{"compound": "Cs₂GdI₆Li", "space_group": "Fm-3m", "method": "r2SCAN+rVV10", "average Bader charge of Cs [e]": 0.86, "average Bader charge of Li [e]": 0.91, "average Bader charge of Gd [e]": 1.87, "average Bader charge of I [e]": -0.75}
{"compound": "Y3Co2B2N3", "space_group": "I4/mmm", "method": "r2SCAN", "remark": "metallic, and in good metals electrons carry most of the heat", "K/G": 1.64, "longitudinal wave velocity [km/s]": 7.60, "transverse sound velocity [km/s]": 4.41, "mean sound velocity v_m [km/s]": 4.89, "Debye temp. [K]": 638, "minimum lattice thermal conductivity [W/(m·K)]": 1.8}
{"compound": "Cu2GaSe2S", "space_group": "Cc", "method": "r2SCAN", "magnitude of e²qQ/h at the S site [MHz]": 9.39, "frequency of the uppermost S NQR line [MHz]": 4.71}
{"compound": "AgCs₂NbS₄", "space_group": "Fddd", "method": "r2SCAN+rVV10", "m_e* (DOS) [m₀]": 1.9, "effective DOS N_c (T = 300 K) [cm⁻³]": 6.5e+19, "splitting between the lowest and second-lowest conduction bands [eV]": 0.05, "hole effective mass [m₀]": 1.7, "m_dh* [m₀]": 2.9, "effective DOS N_v (T = 300 K) [cm⁻³]": 1.2e+20}
{"compound": "Cl₂Co₂O₅Sr₃", "space_group": "Imm2", "method": "r2SCAN+U", "shear elastic modulus [GPa]": 42.5, "E [GPa]": 106, "Poisson's ratio": 0.25, "crystallographic density D_x [g/cm3]": 4.80, "incompressibility K [GPa]": 62.5, "A^U": 1.1}
{"compound": "Ag₆F₁₂Pd", "space_group": "R-3", "method": "HSE06", "calculated energy gap for one spin direction [eV]": 2.30}
{"compound": "Br₆H₈P₂Re", "space_group": "Fm-3m", "method": "HSE06", "calculated band-gap energy [eV]": 2.8}
{"compound": "HfTiAg2Ge4", "space_group": "P4mm", "method": "r2SCAN", "calculated SOC-corrected band gap [eV]": 0.00}
{"compound": "CrS₆Ta₃", "space_group": "P6₃22", "expt.": "saturation moment per atom = 0.28 μB (magnetometry)", "method": "r2SCAN", "total magnetic moment per atom [Bohr magnetons per atom]": 0.3}
{"compound": "Cs₃I₆K₂Na", "space_group": "C2/m", "method": "r2SCAN+rVV10", "average Bader charge of Cs [e]": 0.81, "average Bader charge of K [e]": 0.83, "average Bader charge of Na [e]": 0.88, "average Bader charge of I [e]": -0.83}
{"compound": "CaGe₂Ir₂", "space_group": "P4/nmm", "method": "r2SCAN", "average Bader volume of Ca [Å³]": 13.0, "average Bader volume of Ir [Å³]": 23.3, "average Bader volume of Ge [Å³]": 15.2}
{"compound": "AuCu₃Ge₄Sr₂", "space_group": "P-4m2", "method": "r2SCAN", "R(450 nm) [%]": 27, "R(550 nm) [%]": 57, "R(633 nm) [%]": 66, "R(650 nm) [%]": 68}
{"compound": "spinel CrGeLiO₄", "space_group": "Imma", "method": "r2SCAN+U", "T_CW [K]": -77}
{"compound": "AcO₄RbSi", "space_group": "P2₁/m", "method": "r2SCAN", "average electron effective mass [m₀]": 0.46}
{"compound": "ClNiO₂", "space_group": "P-1", "method": "r2SCAN+U+rVV10", "ΔH_f [eV per atom]": -0.5}
{"compound": "AlBaO₈V₂", "space_group": "P-3m1", "method": "r2SCAN", "R(450 nm) [%]": 11, "R(550 nm) [%]": 10, "R(633 nm) [%]": 8, "R(650 nm) [%]": 8}